Calculated properties

Crystal  Space group  Case  Method  Remark  Result  experimental value
tetragonal LaOCl  P4/nmm  +3% biaxial strain in the (001) plane  DFT-PBE  -  static dielectric constant κ 23  LaOCl (P4/nmm): static permittivity = 10.8 (nanostructure, along c)
thallium yttrium copper sulfide TlY2CuS4  No. 63  -  PET-MAD-S 1.6 (machine-learned potential)  -  formation energy per atom -1.7 eV per atom  -
Ag2PbPBr  Cmmm  -  DFT (LDA)  without LO-TO splitting  top zone-centre optical mode 338 cm⁻¹  -
tungsten hafnium silicide W4HfSi7  No. 38  at 4 GPa  DFT-r2SCAN  -  atomic volume 14 Å³ per atom  -
lanthanum titanium aluminum oxide La3Ti2AlO9  No. 164  +4.5% shear strain between [0001] and [11-20]  DFT-PBEsol  -  electronic DOS in a window of about ±0.4 eV centered on the Fermi energy 0.322 states/eV per atom; spin polarization around the Fermi energy 11.02 %; maximum spin magnetic moment on a single atom 0.312 μ_B  -
WN (tungsten mononitride)  No. 186  -3.6% biaxial strain in the (0001) plane, other dimensions held  DFT (LDA)  -  electronic DOS in a window of about ±0.2 eV centered on the Fermi energy 0.594 states/eV per atom; ⟨v_F⟩ 4.468 10⁵ m/s  -
Hf2SnSiO8  No. 119  -1.2% uniaxial strain along [110]  PET-OMAD-S (machine-learned potential)  -  strain energy per atom 0.650 meV per atom; applied uniaxial stress (σ > 0 for tension) -1.460 GPa  -
barium strontium zirconium oxide BaSrZr2O6  No. 38  -  rigid-ion Morse (force field)  doubtful  atomic volume 15 Å³ per atom  -